Simulation summary

## TlNi3S3 (thallium nickel sulfide) in R-3, No. 148
r2SCAN+rVV10 results
net moment: 0.00 μB/atom

## Ca2FeIrO6 double perovskite
r2SCAN results
density: 6.23 g/cm³
energy above competing phases: 6 meV/atom
cohesive energy: 5.39 eV/atom

## CaTi2SnO6 (calcium titanium tin oxide) in Amm2, No. 38
r2SCAN results
density: 4.54 g/cm³
cohesive energy: 6.14 eV/atom

## MnFeCo2 intermetallic in P4/mmm, No. 123, (221) facet
r2SCAN results
surface energy: 2.71 J/m2

## HfGeTe4 in Cmc21, No. 36
HSE06 results
calculated band gap: 0.63 eV
experiment: optical gap 0.6 eV (assuming an indirect gap, at room temperature, from a Tauc plot of absorption)

## BaSr3Zr4O12 (barium strontium zirconium oxide) in I4mm, No. 107
G0W0 from r2SCAN results
calculated band gap by G0W0: 5.36 eV

## Hf3Ru4In intermetallic in Im-3m, No. 229, (100) facet
r2SCAN results
surface energy: 2.62 J/m2

## CaPdBi intermetallic in Pnma, No. 62, (101) facet
the study of a molecule's splitting in DFT (r2SCAN, on a path from the gas that only a learned potential relaxed) results
remark: on (101)
barrier to splitting gaseous H2S in r2SCAN: 0.00 eV

## Bi4Sb2S9 in C2/c, No. 15, Ti_Sb
the study of a defect in HSE06 (with r2SCAN+rVV10's lattice and size correction) results
defect's donor level by HSE06, below the conduction-band bottom: 0.96 eV
defect's acceptor level by HSE06, above the valence-band top: 1.80 eV
defect's deepest level by HSE06, from the nearer band edge: 0.96 eV

## Mg8Cd16OSe15S8 in P1, No. 1
HSEsol results
calculated band gap: 2.16 eV

## HgCd3O4 (mercury cadmium oxide) in Pmn21, No. 31
HSE06 results
complexity factor of the electrons in HSE06: 0.9
electron mass in HSE06, in the lightest direction: 0.12 mₑ
electron mass in HSE06, in the heaviest direction: 0.16 mₑ
assured complexity factor of the electrons in HSE06: 0.9
assured density-of-states mass of the electrons in HSE06: 0.12 mₑ
least vertical distance from the electrons' band to the next, near its edge, in HSE06, up to 5 eV: 3.46 eV

## CdAu2SnTe2Se2 in C2, No. 5
r2SCAN+rVV10, without spin-orbit coupling, at 300 K results
density-of-states mass of the electrons: 1.06 mₑ
density-of-states mass of the holes: 1.39 mₑ

## Zn2Al2O5 (zinc aluminum oxide) in R3m, No. 160
r2SCAN results
density: 4.80 g/cm³
energy above competing phases: 140 meV/atom
cohesive energy: 5.17 eV/atom

## SrAlSiN3 in Pmn21, No. 31
r2SCAN+rVV10 results
density: 4.22 g/cm³
energy above competing phases: 32 meV/atom
cohesive energy: 5.65 eV/atom
experiment: SrAlSiN3 (orthorhombic, Cmc21): density 4.145 g/cm³ (calculated from X-ray cell)

## Fe7Os intermetallic in Im-3m, No. 229, (310) facet
r2SCAN results
surface energy: 2.64 J/m2

## CaP3 in C2/m
the study of doping limits (r2SCAN, against HSE06's band edges) results
n-type doping limit below the conduction-band bottom: -0.25 eV
p-type doping limit above the valence-band top: -0.61 eV

## defect chalcopyrite HgGa2Se4 in I-4
r2SCAN+rVV10 results
elongation of the equilibrium shape: 1.064
flatness of the equilibrium shape: 1
share of the equilibrium shape on its main form of face: 48 %
mean surface energy of the equilibrium shape: 0.56 J/m²
formation energy of a 5 nm particle: -0.483 eV per atom
sphericity of the equilibrium shape: 0.95

## Ni7Si (nickel silicide) in Fm-3m, No. 225
r2SCAN results
volume: 10.5 Å³/atom

## Zr2TiSiO8 in P2, No. 3
r2SCAN results
net moment: 0.00 μB/atom

## Cs2RbYCl6 in Fm-3m
r2SCAN results
energy of formation: -2.46 eV/atom

## alpha-Mn3O4, (001) facet
r2SCAN results
remark: may be polar
surface energy: 1.06 J/m2

## InSbSe in P-3m1
r2SCANh results
volume: 33.2 Å³/atom

## Nb2Mo3Ga3 intermetallic in P63/mcm, No. 193, (10-12) facet
r2SCAN results
work function: 4.30 eV

## Eu2In3Al intermetallic in P3m1, No. 156
r2SCAN results
remark: the magnetic order is undecided
net moment: 2.35 μB/atom